Computed values

calcium lanthanum silver telluride (CaLaAgTe3) (space group #63) was studied in MACE-MPA-0 (machine-learned potential), where its volume equals 32.0 Å3/atom.

Ag2Cu2AlInGa2Se4Te4 (space group C2) was studied in r2SCAN, where its volume equals 26.8 Å3/atom.

Within PET-OMAD-S (machine-learned potential), intermetallic Pd6In3Sn5 (space group #8) is found to have a volume of 20.6 Å3/atom.

Within MACE-MPA-0+D3(BJ) (machine-learned potential), HgNO3I (space group #62) is found to have a volume of 19.8 Å3/atom.

Li2AgAsSe4 (space group I-42m) was studied in PBEsol, where its volume equals 23.5 Å3/atom.

intermetallic Mg5MnPt6 (space group #71) was studied in PBEsol, where its volume equals 15.2 Å3/atom.

Al4PtNiCo4Ir2Ti4 (space group #121) was studied in N12, where its volume equals 12.9 Å3/atom.

ordered Mg0.5Zn0.5SiO3 (space group #15) was studied in r2SCAN, where its volume equals 10.9 Å3/atom.

Within HSE06, tetragonal zircon BiVO4 (space group I41/amd) is found to have a volume of 14.3 Å3/atom. Experimentally, it has a volume of 14.63 Å³/atom (diffraction).

intermetallic MnCo2Ni4 (space group #8) was studied in PBEsol, where its volume equals 10.4 Å3/atom.

intermetallic Rh6NiAl5 (space group #65) was studied in PBEsol, where its volume equals 13.0 Å3/atom.

Tl2HgSiSe4 (space group I-42m) was studied in MACE-MPA-0 (machine-learned potential), where its volume equals 29.5 Å3/atom.